Calculated properties

PBE+D3(BJ) gives PbSiI6 (C2, no. 5) a density of 5.282 g/cm^3, a mean distance to the closest neighbouring atom of 2.754 Å, a unit cell dimension a of 7.412 Å, a b lattice parameter of 12.96 Å, a cell parameter along the c axis of 6.957 Å and a β (conventional cell) of 110.3 degrees. rev-vdW-DF2 gives Sn2WS2Se4 (P3m1, no. 156) a density of 6.368 g/cm^3, a mean distance to the closest neighbouring atom of 2.626 Å, a unit cell dimension a of 3.650 Å, a cell parameter along the c axis of 18.11 Å and a ⟨d⟩ from the W site to its 6 NNs of 2.603 Å. PBEsol gives hexagonal Gd2O3 (P-3m1) a density of 8.675 g/cm^3, a mean distance to the closest neighbouring atom of 2.299 Å, a unit cell dimension a of 3.705 Å, a cell parameter along the c axis of 5.835 Å and a ⟨d⟩ from the Gd site to its 7 NNs of 2.393 Å. In the lab, Gd2O3 (Ia-3) shows a density of 7630 kg/m³, or 7.63 g/cm³. PBE gives inverse perovskite InSm3N (+1.5% uniaxial strain along [001]) a density of 7.607 g/cm^3, a mean distance to the closest neighbouring atom of 2.711 Å, a shortest In nearest-neighbour distance of 3.529 Å, a longest In bond length in the first coordination shell of 3.562 Å and an average transverse strain of -0.353 %. r²SCAN+rVV10 gives SnCdO2 (P4mm, no. 99) a density of 6.592 g/cm^3, a mean distance to the closest neighbouring atom of 2.178 Å, a unit cell dimension a of 3.871 Å, a cell parameter along the c axis of 4.422 Å and a ⟨d⟩ from the O site to its 4 NNs of 2.192 Å. PBE predicts that Al2AsBi (P-4m2, no. 115) has a density of 5.010 g/cm^3, a mean distance to the closest neighbouring atom of 2.588 Å, a unit cell dimension a of 4.290 Å, a cell parameter along the c axis of 6.083 Å and a ⟨d⟩ from the Bi site to its 4 NNs of 2.722 Å. PBE gives PbNa (Pm-3m, no. 221) a density of 6.701 g/cm^3, a mean distance to the closest neighbouring atom of 3.334 Å, a unit cell dimension a of 3.849 Å and a ⟨d⟩ from the Na site to its 8 NNs of 3.334 Å. r2SCAN predicts that rock-salt hafnium mononitride (Fm-3m, no. 225) (+1.5% biaxial strain in the (001) plane) has a density of 13.60 g/cm^3, a mean distance to the closest neighbouring atom of 2.242 Å, a shortest Hf nearest-neighbour distance of 2.242 Å, a longest Hf bond length in the first coordination shell of 2.289 Å and a strain component in the direction normal to (001) of -0.599 %. When unstrained HfN (cubic, Fm-3m) is measured, the density is 13.8 g/cm³ (298 K). PBE+D3(BJ) predicts that NbSn3Se8 (P-6m2) has a density of 6.395 g/cm^3, a mean distance to the closest neighbouring atom of 2.738 Å, a unit cell dimension a of 3.713 Å, a cell parameter along the c axis of 23.50 Å and a ⟨d⟩ from the Sn site to its 6 NNs of 2.769 Å. PBE predicts that HgPbSTe (P3m1, no. 156) has a density of 6.563 g/cm^3, a mean distance to the closest neighbouring atom of 2.807 Å, a unit cell dimension a of 4.340 Å, a cell parameter along the c axis of 8.802 Å and a ⟨d⟩ from the Pb site to its 4 NNs of 3.124 Å. PBE gives Sn4Ni3Ir (R3m, no. 160) a density of 10.01 g/cm^3, a mean distance to the closest neighbouring atom of 2.633 Å, a unit cell dimension a of 8.107 Å, a cell parameter along the c axis of 7.370 Å and a ⟨d⟩ from the Ir site to its 13 NNs of 3.084 Å. PBEsol gives TiAlPbLaO6 (F-43m, no. 216) (+3% uniaxial strain along [001]) a density of 7.450 g/cm^3, a mean distance to the closest neighbouring atom of 2.066 Å, a shortest Ti nearest-neighbour distance of 1.933 Å, a longest Ti bond length in the first coordination shell of 1.995 Å and an average transverse strain of -0.838 %. rev-vdW-DF2 gives germanium(II) fluoride (Fm-3m, no. 225) a density of 4.423 g/cm^3, a mean distance to the closest neighbouring atom of 2.380 Å, a unit cell dimension a of 5.497 Å and a minimum distance from Ge to any other atom of 2.380 Å. When GeF2 (orthorhombic, P212121) is measured, the density is 3.64 g/cm³ (298 K). PBE predicts that Sn2NS (P4/mmm, no. 123) has a density of 5.981 g/cm^3, a mean distance to the closest neighbouring atom of 2.698 Å, a unit cell dimension a of 3.816 Å, a cell parameter along the c axis of 5.404 Å and a ⟨d⟩ from the Sn site to its 6 NNs of 2.700 Å. PBE gives simple cubic elemental bismuth a density of 9.914 g/cm^3, a mean distance to the closest neighbouring atom of 3.271 Å, a unit cell dimension a of 3.271 Å and a ⟨d⟩ from the Bi site to its 6 NNs of 3.271 Å. As measured, Bi (native bismuth, R-3m) has a density of 9.8 g/cm³. r2SCAN gives L12 Cu3Au (-0.8% biaxial strain in the (001) plane) a density of 12.39 g/cm^3, a mean distance to the closest neighbouring atom of 2.622 Å, a shortest Au nearest-neighbour distance of 2.622 Å, a longest Au bond length in the first coordination shell of 2.647 Å and a strain component in the direction normal to (001) of 1.119 %. PBEsol predicts that RuZrSi4 (Amm2, no. 38) has a density of 5.778 g/cm^3, a mean distance to the closest neighbouring atom of 2.507 Å, a unit cell dimension a of 3.641 Å, a b lattice parameter of 3.635 Å, a cell parameter along the c axis of 13.23 Å and a ⟨d⟩ from the Ru site to its 10 NNs of 2.589 Å. PBE+D3(BJ) predicts that GaCuCl4 (P2/m, no. 10) has a density of 3.599 g/cm^3, a mean distance to the closest neighbouring atom of 2.396 Å, a unit cell dimension a of 5.758 Å, a b lattice parameter of 3.553 Å, a cell parameter along the c axis of 6.203 Å and a β (conventional cell) of 90.38 degrees. PBE predicts that Li3Mn (P4/mmm, no. 123) has a density of 1.879 g/cm^3, a mean distance to the closest neighbouring atom of 2.776 Å, a unit cell dimension a of 4.911 Å, a cell parameter along the c axis of 2.776 Å and a ⟨d⟩ from the Li site to its 12 NNs of 2.922 Å. PBEsol predicts that MnNaCsF6 (F-43m, no. 216) has a density of 3.546 g/cm^3, a mean distance to the closest neighbouring atom of 2.082 Å, a unit cell dimension a of 8.474 Å and a ⟨d⟩ from the Na site to its 12 NNs of 3.011 Å. rev-vdW-DF2 gives ferrous sulfide (P4/nmm, no. 129) a density of 4.607 g/cm^3, a mean distance to the closest neighbouring atom of 2.165 Å, a unit cell dimension a of 3.572 Å, a cell parameter along the c axis of 4.967 Å and a ⟨d⟩ from the S site to its 4 NNs of 2.165 Å. Experiment gives FeS (P4/nmm) a density of 4.3 g/cm³ (mackinawite, natural mineral, minor Ni, calculated from X-ray cell) and a = 3.682, c = 5.03 Å (powder X-ray diffraction). rVV10 predicts that Cd3ZnO4 (I4mm, no. 107) has a density of 7.040 g/cm^3, a mean distance to the closest neighbouring atom of 2.127 Å, a unit cell dimension a of 5.867 Å, a cell parameter along the c axis of 6.395 Å and a ⟨d⟩ from the Zn site to its 4 NNs of 2.010 Å. PBEsol predicts that GaInCoLa (Cmmm, no. 65) has a density of 7.596 g/cm^3, a mean distance to the closest neighbouring atom of 2.628 Å, a unit cell dimension a of 4.277 Å, a b lattice parameter of 18.08 Å, a cell parameter along the c axis of 4.324 Å and a ⟨d⟩ from the Co site to its 6 NNs of 2.590 Å. PBEsol predicts that Ni3Co3Mn2 (P-4m2, no. 115) has a density of 9.184 g/cm^3, a mean distance to the closest neighbouring atom of 2.440 Å, a unit cell dimension a of 3.486 Å, a cell parameter along the c axis of 6.887 Å and a ⟨d⟩ from the Mn site to its 12 NNs of 2.455 Å.